First-principles data

Calculations on potassium incorporated on the barium sublattice in CuIrBa2O6 (#87) (1 in 6) with r²SCAN (remark: not the ground state) yield an a-axis length of 5.512 Å, a c of 8.681 Å, a mean dopant-site bond length (CN = 12) of 2.884 Å and an atomic volume change ΔΩ/Ω0 of -0.763 %. With r²SCAN, we obtain for aluminum incorporated on the cadmium sublattice in Hg2CdSeTe2 (#5) (1 in 4) an a-axis length of 7.528 Å, a unit cell dimension b of 4.692 Å, a c of 10.45 Å, a mean dopant-site bond length (CN = 4) of 2.659 Å and an atomic volume change ΔΩ/Ω0 of -2.336 %. Calculations on niobium incorporated on the zirconium sublattice in ZrHf2C2 (#166) (1 in 7) with r²SCAN yield an a-axis length of 3.299 Å, a c of 23.94 Å, a mean dopant-site bond length (CN = 6) of 2.331 Å and an atomic volume change ΔΩ/Ω0 of -1.009 %. Experimentally, ZnCu2GeS4 (I-4) has a = 5.342, c = 10.51 Å (X-ray diffraction). Calculations on kesterite-type ZnCu2GeS4 with HSE yield an a-axis length of 5.357 Å and a c of 10.56 Å. Calculations on Se substituting for Te (site 1 of 3) in Cd2Hg2STe3 (Pmm2) (1 in 12) with r²SCAN yield an a-axis length of 4.525 Å, a unit cell dimension b of 4.525 Å, a c of 12.64 Å, a mean dopant-site bond length (CN = 4) of 2.695 Å and an atomic volume change ΔΩ/Ω0 of -1.145 %. Calculations on Fe8Ti3Sc (#160) with r²SCAN (remark: doubtful) yield an a-axis length of 4.870 Å and a c of 23.86 Å. Calculations on yttrium incorporated on the lanthanum sublattice (15-fold site) in SnZn5La2 (#11) (1 in 8) with r²SCAN yield an a-axis length of 4.506 Å, a unit cell dimension b of 9.083 Å, a c of 8.623 Å, a mean dopant-site bond length (CN = 15) of 3.205 Å and an atomic volume change ΔΩ/Ω0 of -1.352 %. Calculations on Mg substituting for Ge (site 1 of 2) in Ge (P43212) (1 in 48) with r²SCAN yield an a-axis length of 5.985 Å, a c of 7.052 Å, a mean dopant-site bond length (CN = 4) of 2.650 Å and an atomic volume change ΔΩ/Ω0 of 0.695 %. Calculations on In4SbSe3 (I4/mmm) with r²SCAN yield an a-axis length of 5.934 Å and a c of 11.73 Å. Calculations on S substituting for Se in chalcopyrite CuGaSe2 (I-42d) (1 in 16) with r²SCAN yield an a-axis length of 5.593 Å, a c of 11.05 Å, a mean dopant-site bond length (CN = 4) of 2.305 Å and an atomic volume change ΔΩ/Ω0 of -0.976 %. With r²SCAN, we obtain for Si substituting for As in In4AlP3As2 (Cm) (1 in 6) an a-axis length of 7.213 Å, a unit cell dimension b of 20.87 Å, a c of 4.148 Å, a mean dopant-site bond length (CN = 4) of 2.530 Å and an atomic volume change ΔΩ/Ω0 of -0.087 %. Calculations on Y8Ge3TeSe4 (R-3m) with r²SCAN yield an a-axis length of 8.329 Å and a c of 20.35 Å.